Formula & Space group & Case & Functional & Remark & Result & experimental value \\
\hline
Zr$_2$In(100) surface & No. 12 & 11.5 Å film & v2-sregTM & - & computed band gap 0.00 eV & - \\
ScNiAlO$_4$ & No. 74 & - & DD-r²SCANH & not the ground state & computed widest gap near the Fermi level 5.505 eV; computed gap between filled and empty levels 5.505 eV; largest spin moment on one atom 1.754 μB & - \\
Mg$_{14}$InBi & No. 187 & neutral interstitial indium, 48-atom cell & r²SCAN+SOC & - & density of states within about 0.4 eV of the Fermi level 0.400 states/eV per atom & - \\
Sr$_2$AlBiO$_6$(100) surface & No. 87 & 8.3 Å film & LDA & - & electron affinity 5.53 eV & - \\
Cd$_2$ZnS$_2$Te & No. 8 & - & PET-OMat-S (machine-learned potential) & without LO-TO splitting & highest zone-center phonon frequency 283 cm-1 & - \\
CoPdB$_2$ & No. 14 & - & HISS & - & computed band gap 0.00 eV & - \\
NbIrNi$_4$ & No. 216 & neutral niobium-on-iridium antisite, 24-atom cell & GGA-PBEsol & - & density of states within about 0.4 eV of the Fermi level 1.059 states/eV per atom & - \\
Sr$_3$Pt$_7$Au$_2$ & No. 12 & neutral platinum-on-gold antisite, 36-atom cell, from the pure elements & GGA-PBEsol & doubtful: it relaxed to a cell whose proportions differ from the given one's by over 8% & formation energy -0.02 eV & - \\
IrCuZnGa & - & (100)-oriented film, about 10 Å thick, with Li for the outermost Cu & GGA-PBEsol & - & mean distance to the nearest neighbour 2.572 Å; height between the outermost atoms 8.020 Å; distance from a replaced site to the nearest atom of the rest of the film 2.723 Å & - \\
Hf$_2$Ti$_4$In$_3$ & No. 12 & neutral hafnium-on-titanium antisite (next to 1 Hf, 6 In and 5 Ti), 27-atom cell & HISS & - & density of states within about 0.4 eV of the Fermi level 0.490 states/eV per atom & - \\
CdSnPAs & No. 24 & silicon substituting for arsenic, 1 in 10 & HSE & doubtful & substitution energy 1.86 eV & - \\
Rh$_6$Al$_2$B & No. 225 & indium substituting for aluminum, 1 in 8 & MACE-MPA-0 (machine-learned potential) & - & substitution energy 0.81 eV & - \\
LaIrGe(001) surface & No. 198 & 9.7 Å film & HSE & - & computed band gap 0.00 eV & bulk LaIrGe (tI12 (LaPtSi), I41md): band gap = 0 eV (a metal, no gap) \\
TiMnRh$_2$ & No. 123 & - & SevenNet-l3i5 (machine-learned potential) & - & elastic constant C44 59.43 GPa; Poisson's ratio (Hill average) 0.409; longitudinal speed of sound in a polycrystal 5.652 km/s; transverse speed of sound in a polycrystal 2.218 km/s; elastic Debye temperature 305.8 K & - \\
CuGaSiSe$_4$ & No. 82 & - & HSE & - & computed widest gap near the Fermi level 2.657 eV; computed gap between filled and empty levels 2.657 eV & - \\
HgZn$_4$STe$_4$ & No. 44 & - & HSE & - & lattice constant a 4.320 Å; lattice constant b 21.45 Å; lattice constant c 6.091 Å; density 5.912 g/cm³; mean distance to the nearest neighbour 2.557 Å; shortest distance between two atoms 2.347 Å & - \\
Ca$_2$Zn$_3$Ge & No. 26 & - & HISS & - & density of states within about 0.4 eV of the Fermi level 0.263 states/eV per atom & - \\
KSnBr$_3$ & No. 63 & - & HLE16 & doubtful & mean electronic relative permittivity 3.509; long-wavelength refractive index (mean over directions) 1.873 & - \\
Ta5CN4 & P-6m2 & - & r²SCAN+SOC & - & density of states within about 0.4 eV of the Fermi level 0.302 states/eV per atom & - \\
Ti5Sn3 & P63/mcm & - & r²SCAN & - & lattice constant a 8.041 Å; lattice constant c 5.423 Å & a = 8.049 Å (Mn5Si3 type) \\
cubic Laves phase TiCo$_2$ & - & magnesium substituting for cobalt, 1 in 16 & MACE-MPA-0 (machine-learned potential) & - & substitution energy 1.49 eV & - \\
Fe$_4$IrAl$_5$ & - & (110)-oriented film, about 8 Å thick, with Zn for the outermost Al & r²SCAN & - & net magnetic moment 1.01 μB/atom & - \\
Ba$_2$Au$_3$Zn$_4$Al & No. 115 & neutral aluminum vacancy, 40-atom cell & MS-PBEl & - & density of states within about 0.4 eV of the Fermi level 0.495 states/eV per atom & - \\
Au$_3$Al$_3$Se$_5$S & No. 8 & - & HSE & - & volume 22.4 Å³/atom & - \\
Al$_2$Fe$_{25}$ & No. 166 & far pair & TM & - & density of states within about 0.4 eV of the Fermi level 1.012 states/eV per atom; spin polarisation near the Fermi level -55.21 %; net spin moment of the cell 63.46 μB; largest spin moment on one atom 2.623 μB & - \\
monoclinic Ba$_2$BiTaO$_6$ & - & lutetium substituting for barium, 1 in 6 & HSE & - & computed widest gap near the Fermi level 2.105 eV; computed gap between filled and empty levels 0.000 eV & Ba2BiTaO6 (R-3): band gap = 3.2 eV (film, 40 nm, optical absorption) \\
AgAlTe2 & I-42d & W substituting for Ag, 1 in 8 & BLYP & doubtful: it includes the strain energy of another functional's geometry & substitution energy 4.87 eV & - \\
LaPtAs(110) surface & No. 109 & 5.9 Å film & r²SCAN & - & mean distance to the nearest neighbour 2.598 Å; distance between the film's outermost nuclei 4.528 Å; shortest distance between two atoms 2.420 Å & - \\
HfNbWC$_3$(11$\bar{2}$0) surface & No. 156 & 9.5 Å film & r²SCAN & - & density of states within about 0.2 eV of the Fermi level 0.335 states/eV per atom & - \\
SrMgGa4 & P-6m2 & (11-20) surface, 4.4 Å film & HSE & - & computed band gap 0.00 eV & - \\
MgRh$_2$Si & No. 225 & neutral silicon-on-magnesium antisite, 32-atom cell, from the pure elements & HSE & doubtful: it includes the strain energy of another functional's geometry & formation energy 0.81 eV & - \\
Sc$_2$InN$_3$ & No. 47 & neutral interstitial nitrogen, 24-atom cell, from the pure elements & r²SCAN & - & formation energy 3.45 eV & - \\